Calculated properties

SrCuH₃ [Cmc2₁, #36], under an applied pressure of 5 GPa | HSE | computed minimum direct energy gap 2.181 eV
half-Heusler TiPdSn [F-43m] | HSE (remark: without LO-TO splitting) | highest-frequency Γ mode without LO–TO splitting 223 cm-1
wurtzite ZnTe [P6₃mc, #186], strained +2.4% in shear between [112̄0] and [0001] | DSH | computed energy gap 2.51 eV [expt.: ZnTe (P63mc): band gap = 2.3 eV (nanostructure, micro-photoluminescence of single nanowires at room temperature)]
RhBr₃ [C2/m, #12], under an applied pressure of 4 GPa | HSE06+D3 | computed energy gap 2.45 eV
wurtzite InP, (112̄0) in-plane biaxial strain of -2.4% | HSE | computed minimum direct energy gap 1.576 eV [expt.: InP (P63mc): band gap = 1.42 eV (nanostructure, 300 K, photoluminescence)]
Tl₂MnSnSe₄ [I4̄2m, #121] | HSE | largest single-site spin moment (m_max) 4.483 μ_B
Mg₃Pt₂ZnSi₂ [P3m1, #156] | MS-PBEl | density of states within about 0.2 eV of the Fermi energy 0.273 states/eV per atom
KOsF₆ [R3̄m, #166] | GGA-PBEsol | G_VRH 5.37 GPa | polycrystalline Young's modulus (Hill) 14.49 GPa | C11 24.69 GPa | C12 16.97 GPa | C13 8.27 GPa | C33 27.34 GPa